Simulation summary

We ran r2SCAN, from the optical spectrum on ScTi2N3 in Immm (wavelength: 633, thickness: 10) and found that its ωp,intra is 6.08 eV.
When tetragonal ZrSiS in P4/nmm (wavelength: 633, thickness: 10) is calculated with r2SCAN+rVV10, from the optical spectrum, the ωp,intra is 2.64 eV. As measured, ZrSiS (P4/nmm) has a plasma energy of 2.98 eV (in the basal plane, 300 K, Drude fit to infrared conductivity).